Computed values

Q: What does DFT (r2SCAN) give for Cs2NaWF6 (Fm-3m) (remark: doubtful: the average over energy may be far from the value at the Fermi level itself, and can even change the other way)?
A: The density of states within about 0.4 eV of the Fermi level is 0.838 states/eV per atom.

Task: estimate the DFT (r2SCAN) result for a Ba substitutional on Cs (Ba_Cs) in monoclinic Pt2KCsO4 (Pm) (1 out of 4).
Answer: density of states within about 0.4 eV of the Fermi level 0.503 states/eV per atom

Task: estimate the hybrid DFT (HSE06) result for a neutral In vacancy (V_In) (site 1 of 7) in rhombohedral In7N2P2Sb3 (R3m) (42-atom supercell).
Answer: density of states within about 0.4 eV of the Fermi level 0.152 states/eV per atom

Q: What does v2-sregTM give for cubic GaCrV6 (Pm-3)?
A: The density of states within about 0.4 eV of the Fermi level is 1.077 states/eV per atom.

Task: estimate the hybrid DFT (HSE06) result for Pd20Te7 (R-3).
Answer: density of states within about 0.4 eV of the Fermi level 0.327 states/eV per atom

Q: What does DFT (r2SCAN) give for an Al substitutional on Ni (Al_Ni) in orthorhombic Ni2KSb2P2 (Immm) (doped with 25% aluminum)?
A: The density of states within about 0.4 eV of the Fermi level is 0.323 states/eV per atom.

Q: What does DFT (r2SCAN) give for a neutral Ga vacancy (V_Ga) in monoclinic Ga4Ag8Sr (C2/m) (26-atom supercell)?
A: The density of states within about 0.4 eV of the Fermi level is 0.319 states/eV per atom.

Q: What does DFT (PBEsol) give for neutral antisite Zr on the Ti sublattice (Zr_Ti) (site 5 of 5) in monoclinic Ti6Zr2Si7Ge (Cm) (32-atom supercell)?
A: The density of states within about 0.4 eV of the Fermi level is 0.381 states/eV per atom.

Task: estimate the BEEF-vdW result for tetragonal Ga5Fe (I4/mcm).
Answer: density of states within about 0.4 eV of the Fermi level 0.557 states/eV per atom, spin polarisation near the Fermi level -36.45 % and largest spin moment on one atom 1.171 μB

Q: What does hybrid DFT (HSE06) give for Ba3PtPd4Au4 (P2)?
A: The density of states within about 0.4 eV of the Fermi level is 0.242 states/eV per atom.

Q: What does hybrid DFT (HSE06) give for orthorhombic In4PdCe (Cmcm)?
A: The density of states within about 0.4 eV of the Fermi level is 0.283 states/eV per atom and the largest spin moment on one atom is 0.997 μB.

Task: estimate the DFT (r2SCAN) result for monoclinic Ni7Ca3B2 (C2/m).
Answer: density of states within about 0.4 eV of the Fermi level 0.380 states/eV per atom

Task: estimate the r²SCAN-L result for rhombohedral Al4Ni2CoIr (R-3m).
Answer: density of states within about 0.4 eV of the Fermi level 0.448 states/eV per atom, spin polarisation near the Fermi level -23.81 % and largest spin moment on one atom 0.901 μB

Q: What does DFT (PBEsol) give for a neutral P vacancy in BaPdP (P213) (24-atom cell)?
A: The density of states within about 0.4 eV of the Fermi level is 0.460 states/eV per atom.

Q: What does DFT-LDA give for monoclinic TaSn2TiS8 (P2/m) (remark: doubtful)?
A: The density of states within about 0.4 eV of the Fermi level is 0.284 states/eV per atom.

Q: What does DFT (r2SCAN) give for K substituting for Sr in Sr2PdAg (P4/mmm) (1 in 16)?
A: The density of states within about 0.4 eV of the Fermi level is 0.427 states/eV per atom.

Task: estimate the r²SCAN+rVV10 result for neutral antisite W on the Ta sublattice (W_Ta) (site 1 of 3) in tetragonal W3Ta5 (P4/mmm) (32-atom supercell).
Answer: density of states within about 0.4 eV of the Fermi level 0.826 states/eV per atom

Q: What does DFT (r2SCAN) give for a Si substitutional on N (Si_N) (site 3 of 6) in monoclinic Al2In2N3Sb (Pm) (1 out of 12)?
A: The density of states within about 0.4 eV of the Fermi level is 0.117 states/eV per atom.

Q: What does MS-B86bl give for tetragonal vanadyl molybdate (P4/n)?
A: The density of states within about 0.4 eV of the Fermi level is 0.089 states/eV per atom, the spin polarisation near the Fermi level is 43.53 % and the largest spin moment on one atom is 0.902 μB.
In the lab, it shows an ordered moment of 0.41 μB (for V, 2 K, neutron powder diffraction).

Task: estimate the DFT (PBEsol) result for a neutral Cu-on-Ti antisite in MgTi2Pt2CuZn2 (P-4m2) (32-atom cell).
Answer: density of states within about 0.4 eV of the Fermi level 0.571 states/eV per atom

Task: estimate the HSEsol result for a Cl substitutional on S (Cl_S) in monoclinic PtY6Te3S2 (C2/m) (1 out of 8).
Answer: density of states within about 0.4 eV of the Fermi level 0.325 states/eV per atom

Task: estimate the MS-PBEl result for a Ga substitutional on Ge (Ga_Ge) in tetragonal Ni5GeSi (P4/mmm) (1 out of 4).
Answer: density of states within about 0.4 eV of the Fermi level 0.638 states/eV per atom

Task: estimate the HISS result for a neutral Ba vacancy (V_Ba) (7-fold site) in rhombohedral Zn3Ba4 (R-3m) (28-atom supercell).
Answer: density of states within about 0.4 eV of the Fermi level 0.891 states/eV per atom

Task: estimate the DFT (r2SCAN) result for a Pb substitutional on Al (Pb_Al) in monoclinic AlZr6C4 (P2_1/m) (1 out of 4).
Answer: density of states within about 0.4 eV of the Fermi level 0.327 states/eV per atom